Computed values

Crystal, Space group, System, Functional, Remark, Result, experimental value
WSSe, R3m, "sheet, 2 layers", PBE+D3(BJ), doubtful, EA 3.27 eV, -
orthorhombic S(001) slab, "Cmmm, no. 65", 15.5 Å film, LDA, -, mean density of states in a window of roughly ±0.2 eV centred on E_F 0.416 states/eV per atom, -
rhombohedral B2NP(11-20) slab, "R3m, no. 160", 5.8 Å film, HSE, -, ionization potential (IP) 5.88 eV, -
wurtzite InN(10-10) slab, "P63mc, no. 186", 9.3 Å film, rSCAN, -, ionization potential (IP) 5.38 eV, -
MnCoP, Pnma, "(010) surface, 3.4 Å film", LDA, doubtful: it includes the strain energy of another functional's geometry, E_surf 2.89 J m⁻², -
Bi2Te3, -, 2D slab, GGA-PBEsol, -, ionization potential (IP) 5.39 eV, -
ZnS, Cm, "In substituting for Zn (site 3 of 6), 1 in 18", GGA-PBE, -, unit-cell parameter a 6.716 Å; b-axis length 3.879 Å; c-axis lattice parameter 19.21 Å; mean distance between the dopant and its 4 nearest neighbours 2.637 Å; change in cell volume per atom 2.514 %, -
trigonal SrCd2As2, "P-3m1, no. 164", "neutral missing Cd atom (VCd), under +1.2% of biaxial strain in the (0001) plane (on the ordered crystal's own axes), 30-atom cell, from the pure elements", SevenNet-l3i5 (machine-learned potential), -, defect formation energy 1.30 eV, -
hexagonal TiFe6Ge6, "P6/mmm, no. 191", -, WC, -, mean density of states in a window of roughly ±0.4 eV centred on E_F 0.829 states/eV per atom; degree of spin polarisation around E_F -16.50 %; maximum local spin moment 2.005 μ_B, "ordered moment = 1.68 μB (for Fe, 2 K, powder neutron diffraction)"
stishovite (SiO2), "P42/mnm, no. 136", "(001) surface, 8.1 Å film", GGA-PBEsol, -, ionization potential (IP) 6.83 eV, SiO2 (amorphous): ionisation energy = 9.4 eV
rhombohedral Al2O3(11-20) slab, "R-3, no. 148", 7.2 Å film, r²SCAN, -, ionization potential (IP) 7.56 eV, -
hexagonal Sr2Sc2CAs2, "P-6m2, no. 187", "N replacing C (NC), 1 in 4", GGA-PBEsol, -, substitution energy -2.94 eV, -
Sc2AlGaSiO8, Cm, -, SevenNet-0 (machine-learned potential), -, atomic volume 10.7 Å^3/atom, -
Al2SiO5, Pnnm, "neutral O interstitial, 32-atom cell, from the pure elements", revTPSS, doubtful: it includes the strain energy of another functional's geometry, defect formation energy 1.98 eV, -
B2 W0.5Mo0.5(110) slab, -, 13.3 Å film, r²SCAN, -, E_surf 3.24 J m⁻², -
rhombohedral Si2CGe(11-20) slab, "R3m, no. 160", 10.0 Å film, GGA-PBEsol, -, mean nearest-neighbor separation 2.020 Å; geometric slab thickness excluding atomic radii 10.21 Å; shortest interatomic distance d_min 1.834 Å, -
trigonal ordered Ga0.75Al0.25N, "P3m1, no. 156", -, GGA-PBE, -, unit-cell parameter a 3.197 Å; c-axis lattice parameter 10.39 Å, -
orthorhombic Na4Au2CSe, "Amm2, no. 38", "Te replacing Se (TeSe), 1 in 4", GGA-PBEsol, -, unit-cell parameter a 6.325 Å; b-axis length 8.722 Å; c-axis lattice parameter 6.197 Å; mean distance between the dopant and its 6 nearest neighbours 3.001 Å; change in cell volume per atom 6.144 %, -
Cd4Zn2SeSTe4, C2, -, PET-OMAD-S (machine-learned potential), -, formation energy per atom -0.44 eV per atom, -
TaNbWSe4S2, Cm, -, r2SCAN+D3(BJ)-ATM, doubtful: it includes the strain energy of another functional's geometry, formation energy per atom -0.96 eV per atom, -
CsNC, Amm2, "(010) surface, 14.4 Å film", GGA-PBEsol, -, EA 1.53 eV, -
tetragonal LiAgO, "I4/mmm, no. 139", -, r²SCAN, -, bulk modulus B_0 73 GPa, -
awaruite (Ni3Fe), -, "(111) surface, 6.0 Å film", GGA-PBEsol, -, E_surf 2.41 J m⁻², -
hexagonal Ti2NCl(11-20) slab, "P-6m2, no. 187", 6.0 Å film, GGA-PBE, -, mean density of states in a window of roughly ±0.2 eV centred on E_F 0.925 states/eV per atom, -